First-principles data

With PET-OMat-S (machine-learned potential), we obtain for BaAgSn [Imm2, No. 44] a volume of 31.0 Å³/atom. Calculations on GaAl$_2$P$_3$ [C222, No. 21] with DFT-r2SCAN yield a volume of 20.4 Å³/atom. Calculations on lithium nitride (Li$_3$N) [Pm-3m, No. 221] with DFT-r2SCAN yield a volume of 14.4 Å³/atom. In the lab, Li3N (P6/mmm) shows a volume of 11.36 Å³/atom (diffraction). Calculations on Mg$_7$S$_5$SeTe [R3m, No. 160] with DFT-PBEsol yield a volume of 18.9 Å³/atom. With DFT-PBEsol, we obtain for hexagonal WSi2 [P6222] (+1% uniaxial strain along [1-100]) a volume of 13.4 Å³/atom. Experiment gives unstrained WSi2 (I4/mmm) a volume of 13.48 Å³/atom (diffraction). With AM05, we obtain for Mn$_2$FeZn [P4/mmm, No. 123] a volume of 11.6 Å³/atom. Calculations on NiAuSn$_2$ [P-3m1, No. 164] with DFT-HSE06 yield a volume of 19.4 Å³/atom. Calculations on Bi$_3$S$_3$O$_2$ [I4/mmm, No. 139] with DFT (LDA) yield a volume of 20.2 Å³/atom. When Bi3S3O2 (I4/mmm) is measured, the volume is 20.31 Å³/atom (diffraction). With DFT-r2SCAN, we obtain for LiCuIn$_2$Se$_4$ [I-42m, No. 121] a volume of 25.3 Å³/atom. With HISS+SOC, we obtain for Mg$_4$RhPd$_2$Au [R-3m, No. 166] (+1% [0001] uniaxial strain) a volume of 15.9 Å³/atom. With PET-MAD-S 1.6 (machine-learned potential), we obtain for BaSc$_2$ZnSe$_5$ [I4/mcm, No. 140] a volume of 23.2 Å³/atom. Calculations on ZnAlAsSe [R3m, No. 160] with PET-OMAD-S (machine-learned potential) yield a volume of 22.6 Å³/atom. With r2SCAN+D3(BJ)-ATM, we obtain for BaTa$_2$F$_6$ [P-31m, No. 162] a volume of 14.8 Å³/atom. With optB86b-vdW, we obtain for MgCN2 [R-3m] (+1% biaxial strain in the (11-20) plane) a volume of 11.0 Å³/atom. Calculations on NbIrPb [F-43m, No. 216] with DFT (LDA) yield a volume of 20.2 Å³/atom. Calculations on Ba$_2$LaNbO$_6$ [C2/m, No. 12] (+1% [100] uniaxial strain) with LC-ωPBE yield a volume of 16.0 Å³/atom. Experiment gives unstrained Ba2LaNbO6 (C2/m) a volume of 16.10 Å³/atom (diffraction).